hybrid DFT (HSE06) run on Na₅AgF₆ (space group C2/m, No. 12) finished: calculated bandgap energy = 4.78 eV
r2SCAN+rVV10 run on La₈SiBi₃Te₄ (space group R3̄m, No. 166) finished: principal EFG component Vzz at the Si site = 0.33 ×10²¹ V/m², Si quadrupolar asymmetry parameter ηQ = 0.00, principal EFG component Vzz at the Bi site = 4.27 ×10²¹ V/m², Bi quadrupolar asymmetry parameter ηQ = 0.45, Bi quadrupolar coupling constant CQ (absolute value) = 43.6 MHz, highest ν_NQR(Bi) = 7.14 MHz
DFT (r2SCAN) run on RbZnScF₆ (space group Imma, No. 74) finished: principal EFG component Vzz at the Rb site = -1.80 ×10²¹ V/m², Rb quadrupolar asymmetry parameter ηQ = 0.47, Rb quadrupolar coupling constant CQ (absolute value) = 5.80 MHz, highest ν_NQR(Rb) = 3.01 MHz, principal EFG component Vzz at the Zn site = -4.37 ×10²¹ V/m², Zn quadrupolar asymmetry parameter ηQ = 0.23
DFT (r2SCAN) run on Na2InGaF6 (space group R3) finished: Ga–F nearest-neighbor distance = 1.88 Å, Na–F nearest-neighbor distance = 2.26 Å, In–F nearest-neighbor distance = 2.46 Å
DFT (r2SCAN) run on Zr₅Sn₃O (space group P6₃/mcm, No. 193) finished: average Bader charge of Zr = 1.25 e, average Bader charge of Sn = -1.60 e, average Bader charge of O = -1.46 e
DFT (r2SCAN) run on BiCuO3 (space group Pnma) finished: pressure coefficient of the band gap dE_g/dP = -3.9 meV/GPa, calculated dE_g/d ln V = 0.17 eV, calculated rate of change of the minimum vertical gap with the natural logarithm of volume = 0.52 eV, bulk modulus −V(∂P/∂V) = 42.8 GPa
DFT (r2SCAN) run on Hf₃Mn (space group Immm, No. 71) finished: Hf-5d N(EF) per eV per Hf atom = 0.42, Mn-3d N(EF) per eV per Mn atom = 0.32
DFT (r2SCAN) run on CaMn₂As₂ (space group I4/mmm, No. 139) finished: m* of holes parallel to the (001) plane = 2.1 m0, hole effective mass along [001] = 0.37 m0
DFT (r2SCAN) run on Lu₅Si₃C (space group P6₃/mcm, No. 193) finished: Im ε_inter at ħω = 0.5 eV = 35, Im ε_inter at ħω = 0.75 eV = 21, Im ε_inter at ħω = 1 eV = 21, Im ε_inter at ħω = 1.25 eV = 30, Im ε_inter at ħω = 1.5 eV = 18, Im ε_inter at ħω = 2 eV = 13
DFT (r2SCAN) run on Pd₆AgZn (space group C2/m, No. 12) finished: unscreened Drude plasma frequency ħω_p = 4.60 eV, minimum unscreened plasma energy over polarizations = 3.92 eV, quasi-static Q_LSPR (−ε1/ε2) at 633 nm = 0.48, solar absorptance αs (opaque) = 34 %, daylight transmittance of a 10 nm film = 24 %, width of the hyperbolic frequency range = 0.00 eV
r2SCAN+rVV10 run on Rb₇O₂BrCl₂ (space group Imm2, No. 44) finished: principal EFG component Vzz at the O site = 1.56 ×10²¹ V/m², O quadrupolar asymmetry parameter ηQ = 0.77, O quadrupolar coupling constant CQ (absolute value) = 0.965 MHz, highest ν_NQR(O) = 0.265 MHz, principal EFG component Vzz at the Br site = -1.17 ×10²¹ V/m², Br quadrupolar asymmetry parameter ηQ = 0.59
DFT (r2SCAN) run on LiBaGdS3 (space group Cmcm) finished: Li–S nearest-neighbor distance = 2.38 Å, Gd–S nearest-neighbor distance = 2.75 Å, Ba–S nearest-neighbor distance = 3.17 Å
r2SCAN+rVV10 run on YI2F (space group Immm) finished: principal EFG component Vzz at the F site = 3.63 ×10²¹ V/m², F quadrupolar asymmetry parameter ηQ = 0.02
r2SCAN+rVV10 run on ordered Cs₁.₅Na₀.₅US₃ (space group C2/m, No. 12) finished: Cs 5p electron count per atom (filled states) = 5.9, band center ε_5p − EF of occupied Cs states = -9.67 eV, U 6d electron count per atom (filled states) = 2.4, U 5f electron count per atom (filled states) = 2.9, band center ε_5f − EF of occupied U states = -1.16 eV, S 3p electron count per atom (filled states) = 4.8
r2SCAN+rVV10 shifted to the HSE06 gap run on Cd(NH₂)I (space group Pmma, No. 51) finished: direct absorption edge (α = 1 μm⁻¹) = 4.24 eV, calculated onset–gap separation (E_onset − E_gap) = 0.82 eV, direct absorption edge (α = 10 μm⁻¹) = 4.83 eV, coefficient of direct absorption for 589 nm light = 0.00 per μm, ideal solar cell efficiency for a 0.5 μm thick absorber with direct absorption only = 0.1 %
DFT (r2SCAN) run on Sr₂AlGe (space group Amm2, No. 38) finished: worst-axis ρ0λ = 214 ×10⁻¹⁶ Ω m²
r2SCAN+rVV10 run on C₁₀H₁₀ClN₃O₂S (space group Cc, No. 9) finished: N 2p electron count per atom (filled states) = 3.5, mean energy of the filled nitrogen 2p states measured from the valence band edge = -4.79 eV, S 3p electron count per atom (filled states) = 1.6, mean energy of the filled sulfur 3p states measured from the valence band edge = -7.49 eV, Cl 3p electron count per atom (filled states) = 5.0, mean energy of the filled chlorine 3p states measured from the valence band edge = -3.56 eV
DFT (r2SCAN) run on SmRhZn (space group Pnma, No. 62) finished: principal EFG component Vzz at the Rh site = -8.12 ×10²¹ V/m², Rh quadrupolar asymmetry parameter ηQ = 0.80, principal EFG component Vzz at the Zn site = -2.12 ×10²¹ V/m², Zn quadrupolar asymmetry parameter ηQ = 0.53, Zn quadrupolar coupling constant CQ (absolute value) = 6.25 MHz, highest ν_NQR(Zn) = 1.79 MHz
DFT (r2SCAN) run on Pt₇Ag₅ (space group Pmm2, No. 25) finished: CIELAB lightness L* = 85, CIELAB red-green coordinate a* = 0.00, b* value = 6, chroma in the CIE L*a*b* colour space = 6
DFT (r2SCAN) run on InSbO4 (space group P21/c) finished: E_f = -1.72 eV atom⁻¹
DFT (r2SCAN) run on Sr₂GaIrO₆ (space group P2₁/c, No. 14) finished: elastic stiffness C44 = 54.5 GPa, elastic stiffness C55 = 79.0 GPa, elastic stiffness C66 = 20.1 GPa, elastic stiffness C15 = -6.3 GPa, elastic stiffness C25 = -6.0 GPa, elastic stiffness C35 = 8.2 GPa
DFT (r2SCAN) run on Ca5Cu2Sn (space group I4/mcm) finished: E_f = -0.33 eV atom⁻¹
DFT (r2SCAN) run on Sr₄GaBi (space group C2/c, No. 15) finished: plasma energy ħω_p = 2.02 eV, root mean square (RMS) electron velocity on the Fermi surface = 5.91 ×10⁵ m/s, resistivity–mean free path product (ρλ) = 80.1 ×10⁻¹⁶ Ω m², ħω_p,min = 0.82 eV, Drude plasma energy (maximum over directions) = 3.24 eV, resistivity–mean free path product along the best axis = 36.5 ×10⁻¹⁶ Ω m²
hybrid DFT (HSE06) run on Tl₂Mo₉S₁₁ (space group R3̄, No. 148) finished: maximum magnitude of the atomic-sphere moment μ(Mo) = 0.23 Bohr magnetons
r2SCAN+rVV10 run on Cs₂U₂PuTe₆ (space group C2/m, No. 12) finished: E_f = -1.26 eV atom⁻¹
r2SCAN+U run on Ag2Co3F8 (space group C2/m) finished: electron mass 14° off the [101] direction = 0.51 m0, effective electron mass m*e (⊥ to that direction) = 0.58 m0
DFT (r2SCAN) run on BaPdCu2 (space group R3m) finished: R at λ = 450 nm = 48 %, R at λ = 550 nm = 45 %, R at λ = 633 nm = 50 %, R at λ = 650 nm = 52 %
r2SCAN shifted to the HSE06 gap run on MgTiRhAl (space group F4̄3m, No. 216) finished: refractive index n (λ → ∞) = 4.46, high-frequency dielectric constant = 19.9, 589 nm refractive index = 7.68, direct absorption edge (α = 1 μm⁻¹) = 1.84 eV, calculated onset–gap separation (E_onset − E_gap) = 0.74 eV, direct absorption edge (α = 10 μm⁻¹) = 1.89 eV
DFT (r2SCAN) run on V4CrCo (space group P4/mmm) finished: V-3d N(EF) per eV per V atom = 0.72, Cr-3d N(EF) per eV per Cr atom = 0.49, Co-3d N(EF) per eV per Co atom = 0.38
r2SCAN+rVV10 run on RhV3Te8 (space group C2/m) finished: Te 5p electron count per atom (filled states) = 4.2, band center ε_5p − EF of occupied Te states = -2.87 eV
r2SCAN+U run on perovskite TbMnO₃ finished: Curie temperature excluding 4f moments = 105 K, MFA critical temperature neglecting the 4f magnetic moments = 167 K, paramagnetic Curie temperature θp with 4f moments omitted = 167 K, spin-wave bandwidth = 45 meV, stiffness constant D in the magnon dispersion E = Dq² = 38 meV Å², Aex = 1.1 pJ/m
DFT (r2SCAN) run on Eu₂Pt₃Si₅ (space group Ibam, No. 72) finished: average volume per atom = 17.6 Å^3/atom [lab value: volume 17.51 Å³/atom (293 K, diffraction)]